Crystal; Space group; System; experimental value; Method; Remark; Computed bandgap [eV]
rhombohedral KNbO3; R3m; -; -; PBEsol; -; 2.13
Hg3 Pt2 Y3; P-62m; -; -; LDA; -; 0.00
Br1 I1; F-43m; -; -; rev-vdW-DF2; -; 0.00
Ga1 Nb1 O4; C2/m; -; -; PBEsol; -; 3.58
Ag2 Pd5 Te1; I4mm; -1.2% uniaxial strain along [001]; -; PBEsol; -; 0.00
O8 V2 Zn3; C2/m; -; O8 V2 Zn3 (Cmce): band gap 2.96 eV (powder, UV-vis absorption edge with integrating sphere); HSE06; -; 4.38
Ca2 Hf1 O6 Ti1; P4/mbm; -; -; PBEsol; -; 2.13
Ca1 O3 Zn2; Immm; -; -; r2SCAN; -; 1.83
Mn7 Pt1; P-6m2; -; -; HSE06; -; 0.00
IrSi; Pmmn; -; -; HSE06; -; 0.00
C23H25NO4; P-1; at 2 GPa; -; HISS; -; 2.79
Ga2 Se1 Te1; P6_3mc; +1.6% biaxial strain in the (0001) plane, other dimensions held; GaTe0.5Se0.5 (alloy, monoclinic, C2/m): band gap 1.8 eV (nanostructure, photoluminescence); r2SCAN+D3(BJ); -; 0.73
Fe4STe3; P4mm; +3% biaxial strain in the (001) plane; -; HSE06; -; 0.00
Al2 C1 In1; P6_3/mmc; at 2 GPa; -; HSE06; -; 0.00
Bi2 Ge1 La1; P4/mmm; -; -; HSE06; -; 0.00
Al1 Fe2 Ga1 H12 K2; C2; -; -; HSE06; -; 3.53
Sc3VRu4; R-3m; -; -; rev-vdW-DF2; -; 0.00
In2 N1 Zr6; P4/mmm; -0.5% uniaxial strain along [110]; -; BEEF-vdW; -; 0.00
Mg3 N4 W1; C2/m; -; -; RS-DDH; -; 3.32
Cs2 F6 Li1 Rh1; P-3m1; -; -; HSE06; -; 4.80
B1 C2 Re2 Sc2; P1; -; -; r2SCAN+SOC; -; 0.00
Bi2 P2 Sc1 Ti3; P-6m2; P3m1 order with 28% unlike pairs; -; r2SCAN+SOC; -; 0.00
Rh1 Ru1 Zr4; P4/mmm; -; -; LDA; -; 0.00
Cd2 S5 Sn3; R3m; -; -; vdW-DF-C09; -; 0.74
C1 Te2; P4_2/mnm; at 2 GPa; -; r2SCAN+rVV10; doubtful: the gap is so narrow that the bands may be crossed or inverted; 0.12
CoSeCl; C2/m; -; -; r2SCAN+rVV10; -; 1.09
Cd1 La1 P1 Se1; R-3m; on the lattice of LaCdPS; -; r2SCANh; -; 1.06
CsB3S5; P1; +3% uniaxial strain along [100]; -; PBEsol; -; 2.34
Ag1 Al8 Ni6 Pt1; Cmmm; -; -; vdW-DF3-opt1; -; 0.00
As3 Ga1 In5 Sb3; P3m1; -; -; HSE12; -; 0.00
Ba1 Co1 H1 O2; P4/mmm; -; -; sX-LDA; -; 0.00
Cr3 Ta5; P4/mmm; on the lattice of Ta5Mo3; -; PBEsol; -; 0.00